PBEsol gives Ti<sub>2</sub>S (P-3m1) an enthalpy of formation of -1.04 eV per atom.
PBEsol gives LuCuSe<sub>2</sub> (C2/m) a volume of 21.3 A^3/atom.
r²SCAN50 gives ZnO2 (Pa-3) a calculated band-gap energy of 8.44 eV. As measured, ZnO2 (Pa-3) has a band gap of 4.5 eV (nanostructure, optical measurement).
HSE06 predicts that ScZn<sub>3</sub>InO<sub>6</sub> (R3m) (at 8 GPa) has a calculated smallest direct gap of 3.213 eV.
optB88-vdW gives D022 VPd<sub>3</sub> (I4/mmm) (-1% biaxial strain in the (001) plane) a density of states within about 0.2 eV of the Fermi energy of 0.848 states/eV per atom, an average Fermi velocity of 2.996 10⁵ m/s, a spin polarisation in the vicinity of the Fermi level of 30.37 % and a maximum spin magnetic moment on a single atom of 0.574 Bohr magnetons.
PBEsol gives Pb<sub>3</sub>Si<sub>5</sub> (I-42m) (on the lattice of Sn3Si5) (remark: without LO-TO splitting) a maximum zone-center phonon frequency (no LO-TO splitting) of 475 cm-1.
r²SCANh predicts that KGaSe<sub>2</sub> (C2/c) (+2.4% biaxial strain in the (001) plane) has a calculated band-gap energy of 3.53 eV.
HSE06 predicts that LaHf<sub>2</sub>Ni (P4/mmm) has a volume of 21.7 A^3/atom.
MS2 predicts that kesterite Li<sub>2</sub>CuPS<sub>4</sub> has a calculated band-gap energy of 2.55 eV.
r²SCAN predicts that Ta3Rh5 (Amm2) has a volume of 15.1 A^3/atom.
r²SCAN gives CoAgTe<sub>4</sub> (P2/m) a frequency of the lowest Γ-point optical mode (negative values denote imaginary frequencies) of 58.63 cm-1.
MS-B86bl predicts that HfSnO<sub>4</sub> (Cmmm) has a volume of 12.5 A^3/atom.
SevenNet-0 (machine-learned potential) predicts that NiGaAl (F-43m) has an enthalpy of formation of -0.43 eV per atom.
PBEsol gives MoNi<sub>3</sub>Zn<sub>2</sub> (P4/mmm) a volume of 11.9 A^3/atom.
PET-OMat-S (machine-learned potential) predicts that SrScZn<sub>2</sub>Ga<sub>2</sub> (P-3m1) (on the lattice of SrYZn2Ga2) has a frequency of the lowest Γ-point optical mode (negative values denote imaginary frequencies) of 70.66 cm-1.
r²SCAN predicts that NaTaF<sub>6</sub> (Fm-3m) has a static ε<sub>r</sub> of 3.8.
WC predicts that InGaAl2Sb2As2 (Cm) has a calculated band-gap energy of 0.00 eV.
r²SCAN predicts that Ca2NiIn (P4/mmm) has a crystallographic density D<sub>x</sub> of 4.429 g/cc, an avg. NN distance r<sub>NN</sub> of 3.067 Å and an average nearest-neighbor distance around Ni (CN = 8) of 2.979 Å.
HSE06 predicts that CaSnS<sub>3</sub> (R-3c) has a crystallographic density D<sub>x</sub> of 3.695 g/cc, an avg. NN distance r<sub>NN</sub> of 2.585 Å, a unit cell dimension a of 7.000 Å, a length of lattice vector c of 16.20 Å and an average nearest-neighbor distance at the 3-coordinate Ca site of 2.749 Å.
HSE06 predicts that WPt3In2 (P4/mmm) has a density of states within about 0.2 eV of the Fermi energy of 0.457 states/eV per atom.
optB86b-vdW gives α-Ti (+1.5% biaxial strain in the (10-10) plane) a density of states within about 0.2 eV of the Fermi energy of 1.190 states/eV per atom, an average Fermi velocity of 2.619 10⁵ m/s, a Drude plasma energy ħω_p averaged over directions of 3.793 eV, a product of resistivity and electron mean free path, averaged over directions of 11.60 10⁻¹⁶ Ω m², a ΔE vs. the undeformed cell of 4.292 meV per atom and a mean in-plane stress σ<sub>∥</sub> (positive = tensile) of 2.714 GPa. As measured, unstrained Ti (P63/mmc) has a plasma energy of 2.52 eV (Drude fit by eye to infrared optical constants).
r²SCAN gives LiAg<sub>4</sub>Br<sub>5</sub> (I4/m) an enthalpy of formation of -0.80 eV per atom.
PBEsol predicts that rhombohedral RbLi2Bi (R-3m) has a frequency of the lowest Γ-point optical mode (negative values denote imaginary frequencies) of 40.14 cm-1.
PBEsol predicts that HfNb<sub>2</sub>MoC<sub>4</sub> (P2/m) has a volume of 11.0 A^3/atom.